Simulation summary

At the PBE level, 3C-silicon carbide (under 3 GPa) shows a directionally averaged hole effective mass (harmonic mean) of 0.496 m_e. Measurements on SiC (3C, F-43m) at ambient pressure find a hole mass of 0.45 m_e. According to PBE, half-Heusler titanium nickel tin has a calculated lowest direct bandgap of 1.194 eV. At the PET-OMAD-S (machine-learned potential) level, InN2Sc (#115) shows a Voigt–Reuss–Hill shear modulus of 43.15 GPa, an E_Hill of 117.1 GPa, a single-crystal elastic constant C11 of 219.3 GPa, a single-crystal elastic constant C12 of 75.44 GPa, a single-crystal elastic constant C13 of 116.2 GPa and a single-crystal elastic constant C33 of 173.9 GPa. According to GFN1-xTB (tight binding), GeC (R-3m) (+1.2% biaxial strain in the (0001) plane) has a calculated lowest direct bandgap of 1.207 eV. According to r2SCAN+D3(BJ), w-boron nitride has an E − EZB of 19.75 meV atom⁻¹. At the LDA level, wurtzite ZnS (P63mc) (remark: without LO-TO splitting) shows a highest optical phonon frequency at Γ of 349 cm-1. As measured, ZnS (F-43m) has a highest zone-centre phonon of 277 cm⁻¹ (Raman scattering at room temperature). According to PBEsol, zinc-blende indium(III) phosphide (#216) (-2% (110) biaxial strain) has a Voigt–Reuss–Hill shear modulus of 31.79 GPa, an E_Hill of 83.45 GPa, an E_strained − E_unstrained of 8.214 meV atom⁻¹, a mean in-plane stress (negative in compression) of -2.600 GPa and a Hill-averaged Poisson ratio of 0.312. Measurements on InP (zincblende, F-43m) find a Poisson's ratio of 0.369 (single crystal, 300 K, stress and transverse strain within {111} plane, from measured elastic constants, ultrasonic wave velocities). Measurements on unstrained InP (F-43m) find a shear modulus of 33 GPa. Measurements on unstrained InP (zincblende, F-43m) find a Young's modulus of 92 GPa (single crystal, 300 K, any direction within (111) plane, derived from measured elastic constants, ultrasound velocity). According to PBEsol, B1 lead(II) selenide (+3.6% uniaxial deformation along [001]) has an E_strained − E_unstrained of 13.26 meV atom⁻¹ and a uniaxial stress (tension positive) of 3.887 GPa. At the PET-OMAD-S (machine-learned potential) level, 3R-calcium digermanide shows a single-crystal elastic constant C44 of 40.80 GPa, a Hill-averaged Poisson ratio of 0.203, a longitudinal wave speed cL in a polycrystal of 4.867 km/s, a vt (polycrystal) of 2.971 km/s and an elastic Debye temperature θD of 341.7 K. According to r2SCAN, InAlSb2 (P3m1) has an average volume per atom of 32.2 Å^3/atom. At the PET-MAD-S 1.6 (machine-learned potential) level, lithium borocarbide (#194) (under 3 GPa) shows a frequency of the lowest Γ-point optical mode (negative values denote imaginary frequencies) of 179.8 cm-1, a lattice thermal conductivity at 300 K, averaged over x, y and z of 83.25 W/m-K, a κL perpendicular to c at 300 K of 115.0 W/m-K, a lattice thermal conductivity κL along c at 300 K of 19.66 W/m-K and an average lattice thermal conductivity of the isotopically pure crystal at 300 K of 95.75 W/m-K. At the PBEsol on HSE06 bands+SOC level, HfSiC2 (P-4m2) (+2% biaxial strain in the (001) plane) shows an isotropically averaged electron mobility μe at 300 K of 517.9 cm²/(V s), an electron mobility μn (avg. in strained plane, T = 300 K) of 661.6 cm²/(V s), a cross-plane electron mobility (normal to the strained plane, 300 K) of 230.6 cm²/(V s), a directionally averaged hole mobility at 300 K of 251.8 cm²/(V s), a 300 K average hole mobility in the plane of the applied strain of 165.1 cm²/(V s) and a hole drift mobility perpendicular to the plane of strain (T = 300 K) of 425.1 cm²/(V s).